Cd2Hg2SeTe3 in Cm; PBE; volume: 35 Å³ per atom
Ni3ISn2N in R3m; MACE-MPA-0 (machine-learned potential); shear modulus (Hill average): 20.87 GPa; Young's modulus (Hill average): 55.71 GPa; elastic constant C11: 67.72 GPa; elastic constant C12: 37.26 GPa; elastic constant C13: 45.95 GPa; elastic constant C33: 148.4 GPa
Al3As2Sb in Cm; PBE+D4; hole mass (harmonic mean over directions): 0.223 m_e
bcc Nb; PBEsol; volume: 17 Å³ per atom [expt.: volume 18.56 Å³/atom (diffraction)]
WSn2 in P6222; PBEsol; formation energy: 0.4 eV per atom
InAlBi2 in P-4m2, +1.6% biaxial strain in the (001) plane; revPBE; energy relative to the unstrained cell: 2.655 meV/atom; mean in-plane stress, positive in tension: 0.749 GPa
cubic perovskite KNbO3, +0.75% [001]/[110] shear strain; PBE; computed smallest direct gap: 2.151 eV
InGa3N4 in Pm, uniaxial strain ε = -1% along [010]; PBE (remark: without LO-TO splitting); highest zone-center phonon frequency: 665 cm⁻¹
Fe3GeS4O in P-6m2; PET-OMat-S (machine-learned potential); volume: 19 Å³ per atom
Ag in R-3m, uniaxial strain ε = +3% along [1-100]; SCC-DFTB (tight binding); volume: 19 Å³ per atom [expt.: unstrained Ag (Fm-3m): volume 16.87 Å³/atom (diffraction)]
CdZnSnGeO6 in R3; PBEsol; lattice constant a: 5.260 Å; lattice constant c: 14.33 Å; density: 6.748 g/cm³; mean distance to the nearest neighbour: 1.976 Å
Na4MnN2S in P4/mmm; SCAN (remark: doubtful: it includes the strain energy of another functional's geometry); formation energy: -0.4 eV per atom
TiCuAl2 in P4/mmm; EAM (force field) (remark: doubtful: it relaxed to a cell whose proportions differ from the given one's by over 8%; without LO-TO splitting); highest zone-center phonon frequency: 301 cm⁻¹
Ba2ZrSnO6 in P4/mmm, +1% uniaxial strain along [110]; PBEsol; computed band gap: 3.3 eV [expt.: unstrained BaZr0.5Sn0.5O3 (alloy, Pm-3m): band gap 4.2 eV (UV-vis diffuse reflectance at room temperature)]
InAl2GaPAs3 in Pm, +1% (001) biaxial strain; HSE06@PBE; computed smallest direct gap: 1.790 eV
MgHfSb2 in R-3m; PBE (remark: doubtful: it includes the strain energy of another functional's geometry); formation energy: -0.3 eV per atom
MgTiGeO5 in Amm2, +1.5% (100) biaxial strain; PET-OMat-S (machine-learned potential); volume: 12 Å³ per atom
Y3Sc4GaN8 in Pm; PBE; mean electron effective mass: 0.24 electron masses
TiTaNi2Si4 in P2/m; MACE-MPA-0 (machine-learned potential); shear modulus (Hill average): 69.73 GPa; Young's modulus (Hill average): 183.0 GPa
Ag2CuAl in Pmm2; r²SCAN; formation energy: 0.0 eV per atom
Sr2TiNbO6 in P4/mmm, uniaxial strain ε = -2.4% along [001]; PBE; computed band gap: 0.0 eV
PtSe2, freestanding sheet, +1% in-plane uniaxial strain perpendicular to the shortest lattice vector; PBEsol; electron affinity: 4.4 eV
Gd2GaAlO6 in R-3; HSEsol; computed band gap: 6.3 eV
wurtzite CdTe; PBE; mean electron effective mass: 0.06 electron masses [expt.: CdTe (zincblende, F-43m): electron mass 0.11 m_e (300 K)]